{"compound": "AlLaNi", "space_group": "No. 189", "system": "biaxial ε∥ = +0.8%, (0001) plane", "method": "GGA-PBEsol", "atomic volume [Å^3/atom]": 19.5}
{"compound": "Cu2GeSb2SiZr2", "space_group": "No. 115", "method": "r2SCAN-L", "atomic volume [Å^3/atom]": 18.7}
{"compound": "MoNi7", "space_group": "No. 187", "system": "biaxial ε∥ = +1%, (0001) plane", "method": "HSE", "atomic volume [Å^3/atom]": 11.1}
{"compound": "Ag2PbS3", "space_group": "No. 36", "method": "PET-OMat-S (machine-learned potential)", "atomic volume [Å^3/atom]": 26.0}
{"compound": "wurtzite gallium monophosphide", "system": "under 6 GPa", "method": "GFN1-xTB (tight binding)", "atomic volume [Å^3/atom]": 20.9, "measured": "GaP (F-43m) at ambient pressure: volume = 20.24 Å³/atom (diffraction)"}
{"compound": "Al2Mo2TaW3", "space_group": "No. 5", "system": "biaxial ε∥ = -0.5%, (001) plane", "method": "GGA-PBEsol", "atomic volume [Å^3/atom]": 15.3}
{"compound": "LiTe2V", "space_group": "No. 187", "method": "GGA-PBEsol", "atomic volume [Å^3/atom]": 21.1}
{"compound": "C22H16N2", "space_group": "No. 14", "system": "under 0.5 GPa", "method": "PET-OMAD-S+D3(BJ) (machine-learned potential)", "atomic volume [Å^3/atom]": 9.1, "measured": "C22H16N2 (P21/c) at ambient pressure: volume = 10.29 Å³/atom (120 K, diffraction)"}
{"compound": "Ba2Nb3O8", "space_group": "No. 12", "method": "r²SCAN", "atomic volume [Å^3/atom]": 15.6}
{"compound": "molybdenum(VI) fluoride", "space_group": "No. 148", "method": "HSE06+D3(BJ)", "atomic volume [Å^3/atom]": 14.7, "measured": "MoF6 (Pnma): volume = 14.21 Å³/atom (diffraction)"}
{"compound": "wurtzite cadmium(II) selenide", "space_group": "No. 186", "system": "uniaxial strain ε = +1.2% along [1-100]", "method": "MACE-MPA-0+D3(BJ) (machine-learned potential)", "atomic volume [Å^3/atom]": 29.1, "measured": "unstrained CdSe (P63mc): volume = 28.05 Å³/atom (diffraction)"}
{"compound": "β-GaSe", "space_group": "P63/mmc", "system": "+2% uniaxial strain along [11-20]", "method": "r2SCAN+D3(BJ)", "atomic volume [Å^3/atom]": 24.8, "measured": "unstrained GaSe (P63/mmc): volume = 24.13 Å³/atom (diffraction)"}
{"compound": "BaTi2O5", "space_group": "C2/m", "system": "at 4 GPa", "method": "MACE-MPA-0 (machine-learned potential)", "atomic volume [Å^3/atom]": 12.8, "measured": "BaTi2O5 (C2/m) at ambient pressure: volume = 12.68 Å³/atom (diffraction)"}
{"compound": "bcc metallic silver", "method": "r²SCAN", "atomic volume [Å^3/atom]": 17.5, "measured": "Ag (Fm-3m): volume = 16.87 Å³/atom (diffraction)"}
{"compound": "C2Nb3P2Sc", "space_group": "No. 156", "method": "GGA-PBEsol", "atomic volume [Å^3/atom]": 13.6}
{"compound": "AgGaMg2O3Se", "space_group": "No. 8", "method": "r²SCAN", "atomic volume [Å^3/atom]": 14.9}
{"compound": "Mo5Nb6Ni", "space_group": "No. 71", "method": "HISS", "atomic volume [Å^3/atom]": 16.1}
{"compound": "μ-Nb6Ni7", "method": "r2SCAN+rVV10", "atomic volume [Å^3/atom]": 13.6}
{"compound": "uranium dibismuthide", "space_group": "No. 129", "method": "HSE", "remark": "not the ground state", "atomic volume [Å^3/atom]": 30.1, "measured": "volume = 29.33 Å³/atom (diffraction)"}
{"compound": "1T-platinum disulphide", "method": "PET-OMat-S+D3(BJ) (machine-learned potential)", "remark": "doubtful: it relaxed to a cell whose proportions differ from the given one's by over 8%", "atomic volume [Å^3/atom]": 17.3, "measured": "volume = 18.26 Å³/atom (diffraction)"}
{"compound": "D019 Fe3Ga", "system": "biaxial ε∥ = -2%, (0001) plane", "method": "CHGNet 0.3.0 (machine-learned potential)", "atomic volume [Å^3/atom]": 11.8, "measured": "unstrained Fe3Ga (Pm-3m): volume = 12.67 Å³/atom (diffraction)"}
{"compound": "Cs2Rb2HgSb2", "space_group": "R-3m", "system": "-1% biaxial strain in the (0001) plane", "method": "GGA-PBEsol", "atomic volume [Å^3/atom]": 49.9}
{"compound": "Pb6SSeTe4", "space_group": "No. 8", "system": "biaxial ε∥ = -3%, (100) plane", "method": "MACE-MPA-0 (machine-learned potential)", "atomic volume [Å^3/atom]": 31.7}
{"compound": "Al3B2Sb5", "space_group": "I-4m2", "system": "-4.5% biaxial strain in the (001) plane", "method": "GGA-PBEsol", "atomic volume [Å^3/atom]": 23.1}